Computed values

| Crystal | Symmetry | Case | Functional | Remark | Result | measured |
|---|---|---|---|---|---|---|
| Al2Se3S2 | Cm | - | r²SCAN+D3(BJ) | - | formation energy -0.68 eV/atom | - |
| Ca-Ti-Ir-Al compound CaTiIrAl | P4/nmm | -1% biaxial strain in the (110) plane | PET-OMat-S (machine-learned potential) | - | volume 17.3 Å³/atom | - |
| Be1 Cd2 Se2 Te1 | P3m1 | on the lattice of BeZn2Se2Te | PBEsol | - | hole mass (harmonic mean over directions) 0.259 m_e | - |
| platinum oxide PtO | F-43m | - | MACE-MPA-0 (machine-learned potential) | - | energy relative to the P42/m structure 791.4 meV/atom | - |
| C22H12N2O2S | P-1 | at 2 GPa | rVV10 | - | lattice constant a 6.761 Å; lattice constant b 10.24 Å; lattice constant c 10.40 Å; density 1.746 g/cm³; mean distance to the nearest neighbour 1.205 Å; shortest distance from O to its first shell of neighbours 1.455 Å | C22H12N2O2S (P-1): a = 7.175, b = 10.612, c = 10.682 Å (173.1 K, X-ray diffraction, on the paper's own axes) |
| C5 Si2 Ti1 V2 | P3m1 | +0.5% biaxial strain in the (0001) plane | r2SCAN | doubtful: the average over energy may be far from the value at the Fermi level itself, and can even change the other way | density of states within about 0.2 eV of the Fermi level 0.410 states/eV per atom | - |
| magnesium arsenide MgAs$_2$ | Cmce | - | PBEsol | - | volume 21.3 Å³/atom | - |
| Ta6CuP2 | P-62m | - | PBEsol | - | formation energy -0.39 eV/atom | - |